First-principles data

Q: What does PET-MAD-S 1.6 (machine-learned potential) give for sodium tetrafluoroantimonate (NaSbF4) (space group R-3m)?
A: The bulk modulus is 56 GPa.

Task: estimate the PET-OMat-S (machine-learned potential) result for rock-salt titanium carbide (biaxial ε_∥ = +1%, (111) plane).
Answer: volume 10.3 Å³/atom
Experimentally, unstrained TiC (Fm-3m) has a volume of 10.13 Å³/atom (diffraction).

Q: What does RPBE give for Zn3MgS4 (space group Pm) ([010] axis strained by +2.4%, remaining dimensions unchanged)?
A: The energy relative to the unstrained cell is 3.668 meV/atom and the uniaxial stress, positive in tension is 2.144 GPa.

Q: What does rigid-ion Morse (force field) give for anatase-type zirconia?
A: The volume is 14.2 Å³/atom.
In the lab, ZrO2 (P21/c) shows a volume of 11.74 Å³/atom (diffraction).

Task: estimate the DFT (LDA) result for Ti3C2Ta (space group P6_3/mmc) (remark: doubtful: it includes the strain energy of another functional's geometry).
Answer: formation energy -0.62 eV/atom

Q: What does GFN1-xTB (tight binding) give for In2Al3P3As2 (space group R3m) (+2.4% biaxial strain in the (0001) plane)?
A: The volume is 24.0 Å³/atom.

Task: estimate the DFT-r2SCAN result for GeZr2O6 (space group C222).
Answer: electron effective mass 0.65 m_e

Q: What does DFT-PBE give for TiHfPb2S6 (space group Pmm2) (remark: doubtful)?
A: The electron effective mass is 0.70 m_e.

Q: What does PBE+U give for CoRh5Gd2B2 (space group P4/mbm)?
A: The magnetic moment is 1.16 μB/atom.

Q: What does DFT-r2SCAN give for Ti3AlC2 (space group P63/mmc) (-1% biaxial strain in the (0001) plane)?
A: The strain normal to the (0001) plane is 0.446 %.

Q: What does PET-OMat-S (machine-learned potential) give for cubic Rb3Bi (space group Fm-3m)?
A: The volume is 47.8 Å³/atom.

Q: What does PET-MAD-S 1.6 (machine-learned potential) give for α-copper gallium oxide?
A: The volume is 10.9 Å³/atom.
Experiment gives CuGaO2 (R-3m) a volume of 11.32 Å³/atom (diffraction).